Calculated properties

When ScTi6W (space group P-6m2) is calculated with DFT-PBEsol, the theoretical density is 6.294 g/cc, the average nearest-neighbor distance is 2.842 angstrom, the lattice parameter along the a axis is 5.799 angstrom, the length of lattice vector c is 4.675 angstrom and the ⟨d<sub>NN</sub>⟩ (W site, 12-fold coordination) is 2.878 angstrom. Experiment gives SiSe2 (Ibam) a volume of 28.28 Å³/atom (diffraction). We ran CHGNet 0.3.0 (machine-learned potential) on SiSe2 (space group P6222) and found that its mean atomic volume is 35 A^3/atom. We ran PET-MAD-S 1.6 (machine-learned potential) on CoCuSn<sub>2</sub> (space group P-6m2) (uniaxial [11-20] strain of -3%) and found that its mean atomic volume is 18 A^3/atom. We ran r2SCAN+rVV10 on Ba<sub>3</sub>ZrSn<sub>2</sub>O<sub>9</sub> (space group Pmmm) (with the lattice vectors of Ba<sub>3</sub>ZrTi<sub>2</sub>O<sub>9</sub>) and found that its CBM effective mass is 0.29 m0. We ran DFT-PBE on Fe<sub>3</sub>Co<sub>5</sub>B<sub>4</sub> (space group Amm2) (+3% axial strain along [010] at fixed cross-section) and found that its average nearest-neighbor distance is 2.110 angstrom, its minimum first-shell distance around Fe is 2.149 angstrom and its maximum first-shell bond length around iron is 2.768 angstrom. When CdZnS<sub>2</sub> (space group P3m1) (-1.2% biaxial strain parallel to (10-10)) is calculated with mBJ, the CBM effective mass is 0.30 m0. We ran PET-OMat-S (machine-learned potential) on Ca<sub>2</sub>TiFeO<sub>6</sub> (space group P4/mmm) (remark: without LO-TO splitting) and found that its highest optical phonon frequency at Γ is 800 cm^-1. When unstrained Li2BeSiO4 (liberite, Pc) is measured, the density is 2.688 g/cm³. We ran DFT-PBEsol on γ-Li<sub>2</sub>BeSiO<sub>4</sub> (-1% biaxial strain parallel to (001)) and found that its lattice parameter along the a axis is 6.791 angstrom, its length of lattice vector b is 6.852 angstrom, its length of lattice vector c is 6.167 angstrom, its theoretical density is 2.662 g/cc, its average nearest-neighbor distance is 1.707 angstrom and its minimum first-shell distance around Si is 1.634 angstrom. We ran PET-OMat-S (machine-learned potential) on Fe<sub>3</sub>MnB<sub>2</sub> (space group Fmm2) (remark: without LO-TO splitting) and found that its highest optical phonon frequency at Γ is 563 cm^-1. When MnSnO3 (space group R3c) is calculated with PET-OMat-S (machine-learned potential), the Hill-averaged shear modulus G<sub>H</sub> is 70.15 GPa, the aggregate Young's modulus Y (VRH) is 182.3 GPa, the elastic stiffness constant C<sub>11</sub> is 265.9 GPa, the elastic stiffness constant C<sub>12</sub> is 122.1 GPa, the elastic stiffness constant C<sub>13</sub> is 101.5 GPa and the elastic stiffness constant C<sub>33</sub> is 200.9 GPa. When CuAu-ordered AlGaAs<sub>2</sub> is calculated with PBE+D3(BJ), the calculated direct band gap is 1.067 eV. We ran DFT-r2SCAN on PtNi<sub>3</sub>GeSi<sub>3</sub> (space group Pm) (at a pressure of 8 GPa) and found that its electronic density of states near the Fermi level (within about 0.2 eV) is 0.259 states/eV per atom. When a sheet of NaSbBr4 is calculated with DFT (LDA), the CBM effective mass is 0.44 m0. When RhNiCuAl<sub>3</sub> (space group P4mm) is calculated with PET-OMat-S (machine-learned potential), the lowest ω<sub>opt</sub>(Γ) (< 0 if imaginary) is 113.7 cm^-1. We ran PET-MAD-S 1.6+D3(BJ) (machine-learned potential) on Cu2ZnSnSe4 (space group I-42m) (-1.6% uniaxial strain along [100]) and found that its strain energy per atom is 0.656 meV/atom and its axial stress under uniaxial loading (tensile positive) is -0.580 GPa. We ran DFT-PBE on Cu<sub>3</sub>Ge (space group Pm-3m) and found that its mean atomic volume is 13 A^3/atom. When Zn<sub>5</sub>S<sub>3</sub>Se<sub>2</sub> (space group R3m) is calculated with r2SCAN+rVV10, the CBM effective mass is 0.17 m0. In the lab, unstrained ZrN (Fm-3m) shows a volume of 11.99 Å³/atom (diffraction). We ran DFT-PBEsol on rock-salt ZrN (space group Fm-3m) (+3% uniaxial strain along [001]) and found that its mean atomic volume is 12 A^3/atom. When a sheet of WMoS4 (+1% uniaxial strain in its plane, at right angles to a shortest lattice vector) is calculated with DFT-PBE, the strain energy per atom is 1.244 meV/atom and the uniaxial stress as force per unit width (positive for tension) is 1.304 N/m. When SiGa (space group F-43m) is calculated with DFT (LDA), the electronic density of states near the Fermi level (within about 0.2 eV) is 0.562 states/eV per atom, the Fermi velocity averaged over the Fermi surface is 7.825 10⁵ m/s and the E − E(I-4m2) is 94.87 meV/atom. We ran DFT (LDA) on TaN (space group P6<sub>3</sub>/mmc) (remark: doubtful) and found that its Fermi velocity averaged over the Fermi surface is 4.560 10⁵ m/s. When LaFe<sub>4</sub>Sb<sub>12</sub> (space group Im-3) is calculated with PW91, the electronic density of states near the Fermi level (within about 0.4 eV) is 0.358 states/eV per atom. Measurements on InP (cubic, F-43m) find a bulk modulus of 71 GPa. We ran PBE+D3(BJ) on wurtzite InP and found that its bulk modulus B is 64 GPa. We ran PET-OMat-S (machine-learned potential) on Nb<sub>2</sub>AsP (space group Pc) (-1.5% biaxial strain parallel to (001)) and found that its mean atomic volume is 17 A^3/atom.